Calculated properties

GeLi2Mg in F-43m | PBEsol0 | theoretical energy gap: 1.07 eV
Br6Cs2KY in Fm-3m, +2.4% biaxial strain in the (001) plane | evGW0@PBEsol | theoretical energy gap: 6.74 eV
GeS3Sr2 in C2/c | HSE06 hybrid DFT | theoretical energy gap: 3.11 eV
AlPd4 in I4/m, on the lattice of Ni4Al | r2SCAN meta-GGA | theoretical energy gap: 0.00 eV
ε-indium(II) selenide, +1.2% uniaxial strain along [11-20] | HSE06+D3 | theoretical energy gap: 1.13 eV [observed: unstrained InSe (P-6m2): band gap 1.31 eV (4 K, near-band-edge photoluminescence peak)]
Sn3Mn3Se2Te4 in P3m1 | vdW-DF | theoretical energy gap: 0.00 eV
Ag2As2BaCa in P-3m1, +0.75% uniaxial strain along [11-20] | HSE06 hybrid DFT | theoretical energy gap: 0.50 eV
Br6CsKMo in F-43m, on the lattice of CsKUBr6 | LDA+U | theoretical energy gap: 0.00 eV
carbon diselenide in P4_2/mnm | r2SCAN0 | theoretical energy gap: 4.16 eV
CaF6NaSc in P3 | HSE06 hybrid DFT | theoretical energy gap: 8.76 eV
AsAu2GaSe4 in I-4, on the lattice of Ag2GaAsSe4 | PBE0-1/3 | theoretical energy gap: 2.03 eV
C7H6N4O in P-1 | HSE06+D3(BJ) | theoretical energy gap: 2.85 eV
Rb3NaAg2Bi2 in Pm | r2SCAN meta-GGA | theoretical energy gap: 0.97 eV
SrCuSb in P63/mmc | WC | theoretical energy gap: 0.00 eV
Cl8KNaTl2 in I-4, -3% uniaxial strain along [100] | TASK | theoretical energy gap: 3.10 eV
BaCaMo2O8 in I-4 | HSE06 hybrid DFT | theoretical energy gap: 5.13 eV
GdScSn in I4/mmm | DFT (PBEsol) | theoretical energy gap: 0.00 eV
Ba2CaOP2Sr in Cmme | B1WC | theoretical energy gap: 1.35 eV
Sc2AsSb in R-3m, +0.75% biaxial strain in the (10-10) plane | HSE06 hybrid DFT | theoretical energy gap: 0.00 eV
C14H14N4O4 in P-1, +3% biaxial strain in the (001) plane | PBEsol+D3(BJ) | theoretical energy gap: 1.43 eV
Al3Ga5PSb7 in Pmm2 | HSEsol | theoretical energy gap: 0.85 eV
tetragonal InTe in I4/mcm, +2.4% uniaxial strain along [001], other dimensions held | BEEF-vdW | theoretical energy gap: 0.15 eV [observed: unstrained InTe (tetragonal TlSe-type, I4/mcm): band gap 0.4 eV (77 K, scanning tunnelling spectroscopy)]
Ba3As2Sb in P-62m, -2.4% biaxial strain in the (10-10) plane | HSE06 hybrid DFT | theoretical energy gap: 0.80 eV
CoMn3 in P4/nmm | PBEsol+DMFT | theoretical energy gap: 0.00 eV
AlCo2GeMn2Ti2 in P-4m2 | PBEsol+DMFT | theoretical energy gap: 0.00 eV
C6Ti5V in C2/m, on the lattice of Hf5VC6 | r2SCAN meta-GGA | theoretical energy gap: 0.00 eV
CdPb3Zr5 in P6_3/mcm, +1% biaxial strain in the (0001) plane | mTASK | theoretical energy gap: 0.00 eV
ZrGa2-type Al2Ti, at 3 GPa | HSE06 hybrid DFT | theoretical energy gap: 0.00 eV
B2 RuTa, at 1.5 GPa | LDA (VWN) | theoretical energy gap: 0.00 eV
C3H12InN in R3m | CAM-B3LYP | theoretical energy gap: 8.63 eV
Pt5Si2Y2 in P4/mmm | HSEsol | theoretical energy gap: 0.00 eV
Ba2BiCu4Sn3 in P-4m2 | HSE06 hybrid DFT | theoretical energy gap: 0.00 eV